DFT results

## Si9C7 (P3m1), at 4 GPa
rev-vdW-DF2 results
N(E) within ~0.4 eV of E_F: 0.203 states/eV per atom

## Ta7NbAu4 (I4mm)
r2SCAN results
N(E) within ~0.4 eV of E_F: 0.654 states/eV per atom

## Mn2Pd3 (I4/mmm), spins parallel
PBEsol results
N(E) within ~0.4 eV of E_F: 0.580 states/eV per atom
spin polarisation near the Fermi level: -8.73 %
largest on-site spin moment: 3.836 μ_B
observed: Mn0.80Pd1.20 (alloy, CuAuI type, P4/mmm): ordered moment = 4.2 μB (for Mn, 298 K, neutron diffraction)

## Co3RuNi4Si4 (P-1), -2% biaxial strain in the (100) plane
PBEsol results
N(E) within ~0.4 eV of E_F: 0.757 states/eV per atom
energy difference ΔE with respect to the unstrained lattice: 9.027 meV atom⁻¹
mean biaxial stress (tension positive): -6.644 GPa

## Ge3Sn4C5 (P3m1)
r2SCAN results
N(E) within ~0.4 eV of E_F: 0.234 states/eV per atom

## Hf2TaVS8 (P3m1)
PBEsol+SOC results
N(E) within ~0.4 eV of E_F: 0.378 states/eV per atom
largest on-site spin moment: 1.146 μ_B
maximum absolute local orbital moment: 0.015 μ_B

## SnSi4C (P3m1)
r2SCAN results
N(E) within ~0.4 eV of E_F: 0.192 states/eV per atom

## Hf4VSSe9 (P3m1), on the lattice of Hf4ZrSSe9
rVV10 results
N(E) within ~0.4 eV of E_F: 0.274 states/eV per atom
spin polarisation near the Fermi level: 64.14 %
largest on-site spin moment: 1.400 μ_B

## Nb3SnS5Se3 (P3m1)
r2SCAN results
N(E) within ~0.4 eV of E_F: 0.487 states/eV per atom

## Ti5Pd2NiSi8 (Pm), +1% biaxial strain in the (001) plane
PBEsol results
N(E) within ~0.4 eV of E_F: 0.478 states/eV per atom
energy difference ΔE with respect to the unstrained lattice: 1.926 meV atom⁻¹
mean biaxial stress (tension positive): 2.298 GPa

## RuCoSi4 (R-3m), at 5 GPa
r2SCAN results
N(E) within ~0.4 eV of E_F: 0.358 states/eV per atom

## La4Ni8AgPtSb6 (I-42m)
PBEsol results
N(E) within ~0.4 eV of E_F: 0.630 states/eV per atom

## Li5MnPt6 (Immm), spins alternating (110) planes
PBEsol results
N(E) within ~0.4 eV of E_F: 0.474 states/eV per atom
largest on-site spin moment: 3.411 μ_B
E − E_FM (FM-initialized reference): -6.81 meV per Mn atom

## ZrMn6Ge6 (P6/mmm), spins 120° order
WC results
N(E) within ~0.4 eV of E_F: 0.951 states/eV per atom
largest on-site spin moment: 2.025 μ_B
energy relative to the ferromagnetically initialized state: 188.5 meV per Mn atom
observed: ZrMn6Ge6 (P6/mmm): ordered moment = 2.15 μB (for Mn, 2 K, neutron powder diffraction)

## Cu4ZnCdAl2Te8 (Amm2), +1% biaxial strain in the (001) plane
TASK results
N(E) within ~0.4 eV of E_F: 0.498 states/eV per atom

## GaBAl3O8 (Cm)
LDA results
remark: doubtful: the average over energy may be far from the value at the Fermi level itself, and can even change the other way
N(E) within ~0.4 eV of E_F: 0.397 states/eV per atom